* calcite-type aluminum orthoborate in R-3c: DFT (PBE) volume per atom 8.1 Å³/atom [observed: volume 7.91 Å³/atom (diffraction)]
* BaCaTiSnO6 in I-4: DFT (PBEsol) ΔHf -2.77 eV per atom
* wurtzite CdS in P63mc, -2.4% uniaxial strain along [0001]: HSE06@PBE calculated band gap Eg 2.17 eV [observed: unstrained CdS (P63mc): band gap 2.42 eV (bulk)]
* Zr3GeO8 in Amm2: DFT (PBEsol) ΔHf -2.99 eV per atom
* Cd4PTe2Br in Pmm2: PW91 B0 30 GPa
* TiNbRu2 in P4/mmm: r2SCAN meta-GGA volume per atom 15.1 Å³/atom
* chalcopyrite MgSiN2 in I-42d, +1% uniaxial strain along [001], other dimensions held: DFT (PBEsol) mean nearest-neighbour (NN) spacing 1.844 Å, distance from magnesium to the closest atom in its first coordination shell 2.104 Å, distance from Mg to its farthest first-shell neighbor 2.104 Å
* Mn2CoPdSb2 in R3m: DFT (PBEsol) density of electronic states g(E) within roughly 0.2 eV on either side of the Fermi level 0.469 states/eV per atom, spin polarization near the Fermi level 42.47 %, maximum site-projected spin moment 3.635 Bohr magnetons
* bismuth selenide (Bi2Se3), 2D form, biaxial in-plane strain ε = +1.6%: DFT (PBEsol) CBM depth below vacuum 4.67 eV
* Mn2GaAl2Si in P4mm: DFT (PBE) ΔHf -0.24 eV per atom
* Zr2TiN3 in P-3m1, -1.5% (0001) biaxial strain, out-of-plane dimension fixed: DFT (PBE) calculated band gap Eg 0.00 eV
* anyuiite (Pb2Au): PET-MAD-S 1.6 (machine-learned potential) lowest zone-center optical phonon frequency (negative if imaginary) 24.71 1/cm
* V3CN2 in C2/m: DFT (PBEsol) density of electronic states g(E) within roughly 0.4 eV on either side of the Fermi level 0.716 states/eV per atom
* CuInCl4 in P2/m: DFT-LDA volume per atom 21.2 Å³/atom
* SnGeSi2O8 in Pm, -1.5% biaxial strain in the (001) plane: r²SCAN+D3(BJ)-ATM directionally averaged hole effective mass (harmonic mean) 1.480 m_0, E_strain 5.480 meV/atom, average in-plane stress (tensile positive) -6.434 GPa
* In3GaTe4 in I422, biaxial ε∥ = +1%, (001) plane: r2SCAN meta-GGA calculated smallest valence-to-conduction band gap at the same k-point 0.428 eV